AlBiFe2O6 (space group R3)
functional: PET-OMat-S (machine-learned potential)
volume: 11.4 Å3/atom

tetragonal TiBaO3
functional: GGA-PBEsol
volume: 12.7 Å3/atom
measured: volume 12.86 Å³/atom (diffraction)

NiCo2PtAl2 (space group P-4m2)
functional: SevenNet-0 (machine-learned potential)
remark: doubtful: it relaxed to a cell whose proportions differ from the given one's by over 8%
volume: 15.6 Å3/atom

Mo3Ag intermetallic (space group #10)
functional: LDA
volume: 15.3 Å3/atom

tantalum oxide (Ta2O5) (space group #65)
functional: CHGNet 0.3.0 (machine-learned potential)
volume: 14.1 Å3/atom
measured: Ta2O5 (Pmmm): volume 12.73 Å³/atom (diffraction)

GeTiO4 (space group #187)
functional: SevenNet-0 (machine-learned potential)
volume: 23.1 Å3/atom

η2-CuAl (space group #12), (100) biaxial strain, ε = +2.4%
functional: EAM (force field)
volume: 13.7 Å3/atom
measured: unstrained CuAl (C2/m): volume 14.03 Å³/atom (diffraction)

RbO4I (space group F-43m)
functional: MACE-MPA-0 (machine-learned potential)
volume: 24.9 Å3/atom
measured: RbO4I (I41/a): volume 19.04 Å³/atom (diffraction)

IrCo intermetallic (space group #166), (0001) biaxial strain, ε = -0.8%
functional: PET-OMat-S (machine-learned potential)
volume: 12.7 Å3/atom

cadmium tin copper oxide (CdSn2CuO4) (space group #99), under 3 GPa pressure
functional: optB88-vdW
volume: 15.4 Å3/atom

wurtzite HgS (space group #186), uniaxial strain ∥ [11-20]: -1.2%
functional: GGA-PBE
volume: 27.0 Å3/atom
measured: unstrained HgS (F-43m): volume 25.05 Å³/atom (diffraction)

γ-MoC (space group P-6m2)
functional: PET-OMAD-S (machine-learned potential)
volume: 10.2 Å3/atom

indium yttrium aluminum nitride (In2YAlN4) (space group #6)
functional: PET-OMat-S (machine-learned potential)
volume: 15.2 Å3/atom

ordered GaAs0.4Sb0.6 (space group #160)
functional: GGA-PBE
volume: 27.5 Å3/atom

15R-ZnS (space group #160), under 3 GPa pressure
functional: Stillinger-Weber (force field)
volume: 19.2 Å3/atom
measured: ZnS (15-layer polytype, R3m) at ambient pressure: volume 19.85 Å³/atom (diffraction)

VHfSiGe (space group #25)
functional: GGA-PBE
volume: 16.4 Å3/atom

indium telluride (InTe) (space group #194)
functional: PBE+D3(BJ)
volume: 35.4 Å3/atom
measured: InTe (Fm-3m): volume 29.22 Å³/atom (diffraction)

Ga3PAs2 (space group #156), (0001) biaxial strain, ε = -0.75%
functional: GGA-PBE
volume: 22.4 Å3/atom

BaAl4 intermetallic (space group #139), under 4 GPa pressure
functional: PET-MAD-S 1.6 (machine-learned potential)
volume: 22.1 Å3/atom

Ba4Se3O (space group #221)
functional: GGA-PBE
volume: 33.9 Å3/atom

chalcopyrite CuInSe2 (space group I-42d), -2% uniaxial strain along [001]
functional: PET-OMAD-S (machine-learned potential)
volume: 24.0 Å3/atom
measured: unstrained CuInSe2 (I-42d): volume 24.24 Å³/atom (diffraction)

AlIn5N6 (space group P-6m2)
functional: PET-OMat-S+D3(BJ) (machine-learned potential)
volume: 18.9 Å3/atom

barium copper selenide (Ba2CuSe3) (space group #174), under 4.5 GPa pressure
functional: r²SCAN
volume: 34.4 Å3/atom

WZ InAs, (0001) biaxial strain, ε = +3%
functional: PET-OMAD-S (machine-learned potential)
volume: 29.5 Å3/atom
measured: unstrained InAs (F-43m): volume 27.79 Å³/atom (diffraction)

tungsten selenide (WSe3) (space group #221)
functional: TPSS
volume: 30.0 Å3/atom

Ag2AuAl (space group P3m1), at 2.5 GPa
functional: GGA-PBEsol
volume: 16.2 Å3/atom

C7Sn (space group #8)
functional: PET-MAD-S 1.6 (machine-learned potential)
volume: 10.4 Å3/atom

ThSbTe (space group #129)
functional: r2SCAN+SOC
volume: 30.3 Å3/atom

tantalum nitride (TaN) (space group #194)
functional: GGA-PBE
volume: 10.8 Å3/atom
measured: volume 9.89 Å³/atom (diffraction)

Sc3Fe2CoSn3 intermetallic (space group #189)
functional: GGA-PBE
volume: 18.1 Å3/atom

ZrTaNb5N7 (space group Cm)
functional: GGA-PBE
volume: 11.1 Å3/atom

Zn3Be2S3Se2 (space group #160)
functional: GGA-PBEsol
volume: 18.4 Å3/atom